| Formula | Symmetry | Method | Atomic volume [Å3/atom] | experiment |
|---|---|---|---|---|
| orthorhombic K2SbO2(PO4) | No. 62 | r²SCAN+rVV10 | 15.0 | volume = 15.32 Å³/atom (diffraction) |
| monoclinic AgAuCl2 | No. 12 | optB86b-vdW | 24.2 | - |
| orthorhombic Mg2Hg | No. 62 | r²SCAN | 20.9 | volume = 21.05 Å³/atom (diffraction) |
| monoclinic TlNbOF4 | No. 5 | r²SCAN+rVV10 | 15.5 | - |
| NbO(PO4) | P4/nmm | r²SCAN | 12.2 | NbO(PO4) (P4/n): volume = 11.97 Å³/atom (diffraction) |
| trigonal Li4Mg3O | No. 164 | r²SCAN | 16.0 | - |
| tetragonal CaRhAsF | No. 129 | r²SCAN | 16.5 | - |
| rhombohedral NaHf3P4 | No. 166 | r²SCAN | 19.9 | - |
| cubic LiCu | No. 221 | r²SCAN | 12.4 | - |
| Na2AgAs | Cmcm | r²SCAN | 22.7 | Na2AgAs (C2221): volume = 22.60 Å³/atom (diffraction) |
| orthorhombic Hf2W3NiSi3 | No. 38 | r²SCAN | 15.1 | - |
| hexagonal ScMoC2 | No. 194 | PBEsol | 10.8 | - |
| orthorhombic CaY2Al2 | No. 65 | r²SCAN | 27.9 | - |
| tetragonal CsBiOSe | No. 129 | HSE06 | 32.1 | - |
| Nb3HTe2 | Imm2 | r²SCAN+rVV10 | 19.4 | - |
| cubic NaYRuH6 | No. 216 | LDA | 9.0 | - |
| BeCr2O4 | Pnma | r²SCAN+U | 9.1 | - |
| rhombohedral Cs2Bi2GeTe5 | No. 160 | r²SCAN+rVV10 | 37.3 | - |
| La2YbRh2 | Cmmm | PBE | 27.0 | - |
| cubic BiPdTe | No. 198 | r²SCAN | 25.3 | - |
| triclinic Hg2MoO4·H2O | No. 1 | r²SCAN+rVV10 | 14.5 | - |
| Zr3FeH8 | Pm-3m | r²SCAN | 8.5 | - |
| monoclinic HgWO4 | No. 15 | r²SCAN+D4 | 13.5 | volume = 13.47 Å³/atom (295 K, diffraction) |
| monoclinic La2C2H | No. 15 | r²SCAN | 19.1 | - |